Crystal & Space group & System & Theory & Remark & Result & observed \\
\hline
Mg3ZnO4 & P-6m2, No. 187 & external pressure of 6 GPa & WC & - & theoretical lowest direct bandgap 2.878 eV & - \\
Zn2GeO4 & I-42m, No. 121 & - & PBEsol & without LO-TO splitting & maximum zone-center phonon frequency (no LO-TO splitting) 728 1/cm & Zn2GeO4 (R-3): highest zone-centre phonon 802 cm⁻¹ (micro-Raman) \\
ZrSe2Br2 & C2/m, No. 12 & - & PET-OMAD-S+D3(BJ) (machine-learned potential) & - & atomic volume 24.7 A^3/atom & - \\
Rb2NaAlCl6 & Fm-3m & - & GW (G₀W₀@HSE06) & - & theoretical band gap Eg 7.60 eV & - \\
CaTi2Ir3 & P4/mmm, No. 123 & - & LDA (VWN) & - & theoretical band gap Eg 0.00 eV & - \\
Sr2CaB2O6 & C2/m, No. 12 & - & PBEsol & - & Voigt–Reuss–Hill shear modulus 41.38 GPa; modulus of elasticity (Hill average) 108.8 GPa; largest normal-mode wavenumber at the simulation cell's Brillouin-zone center 1252 1/cm; Poisson's ratio from the Hill-averaged bulk and shear moduli 0.314; polycrystalline P-wave velocity 6.126 km/s; transverse sound velocity vt of the polycrystalline aggregate 3.188 km/s & - \\
Ga4As3Bi & P-43m, No. 215 & - & r2SCAN & - & unit-cell parameter a 5.840 Å; ρ 5.942 g/cm^3; mean nearest-neighbour distance 2.511 Å & - \\
Cu2C & Fm-3m, No. 225 & - & MS2 & - & theoretical band gap Eg 0.00 eV & - \\
Co5Pd & P-3m1, No. 164 & external pressure of 5 GPa & MVS & - & theoretical band gap Eg 0.00 eV & - \\
KInO2 & P63/mmc, No. 194 & - & AM05 & - & theoretical lowest direct bandgap 2.385 eV & - \\
TiPt2Se5Te & Cm, No. 8 & - & rVV10 & - & atomic volume 24.1 A^3/atom & - \\
Ba2GaTaO6 & Fm-3m, No. 225 & - & r2SCAN & without LO-TO splitting & maximum zone-center phonon frequency (no LO-TO splitting) 794 1/cm & - \\
Cs2Ta2TeSSe4 & P1, No. 1 & - & PET-MAD-S 1.6 (machine-learned potential) & - & Voigt–Reuss–Hill shear modulus 11.11 GPa; modulus of elasticity (Hill average) 26.77 GPa; Poisson's ratio from the Hill-averaged bulk and shear moduli 0.205; polycrystalline P-wave velocity 2.271 km/s; transverse sound velocity vt of the polycrystalline aggregate 1.384 km/s; Debye temperature derived from elastic moduli 144.0 K & - \\
NbWTiO9 & P3m1 & on the lattice of NbWIrO9 & HSE06 & - & total magnetic moment per atom 0.25 Bohr magnetons per atom & - \\
Nb2Cr & I4/mcm & - & r2SCAN & without LO-TO splitting & maximum zone-center phonon frequency (no LO-TO splitting) 224 1/cm & - \\
Pd4S & P-421c, No. 114 & +2% strain applied along the [110] axis & PBEsol & without LO-TO splitting & maximum zone-center phonon frequency (no LO-TO splitting) 339 1/cm & - \\
Ag2GeTe3 & Cmc21, No. 36 & - & PET-OMat-S (machine-learned potential) & - & E_form -0.09 eV/atom & - \\
BeMgSnSiP4 & I-4, No. 82 & - & PET-MAD-S 1.6 (machine-learned potential) & - & Voigt–Reuss–Hill shear modulus 39.51 GPa; modulus of elasticity (Hill average) 100.3 GPa; elastic tensor component C11 103.2 GPa; elastic tensor component C12 54.03 GPa; elastic tensor component C13 54.09 GPa; elastic tensor component C33 122.9 GPa & - \\
Sc3Hf2ZrNi6 & C2/m, No. 12 & - & PET-OMat-S (machine-learned potential) & - & bulk modulus 124 GPa & - \\
CoAl4 & R-3m, No. 166 & - & HSE06 & - & theoretical band gap Eg 0.00 eV & - \\
AgCuBi2S2Te2 & C2 & - & r2SCAN & without LO-TO splitting & maximum zone-center phonon frequency (no LO-TO splitting) 271 1/cm & - \\
WAl & I41/amd, No. 141 & - & AM05 & - & density of states within about 0.4 eV of the Fermi energy 0.309 states/eV per atom; relative energy E_rel (reference: P4/nmm structure) 67.03 meV/atom & - \\
La4O2Te3S & Cm, No. 8 & - & r2SCAN & doubtful & low-frequency dielectric constant 24.4 & - \\
YGaTe2 & Amm2 & - & MS-PBEl & doubtful: this method may have relaxed the cell to another structure than the given one & atomic volume 26.7 A^3/atom & - \\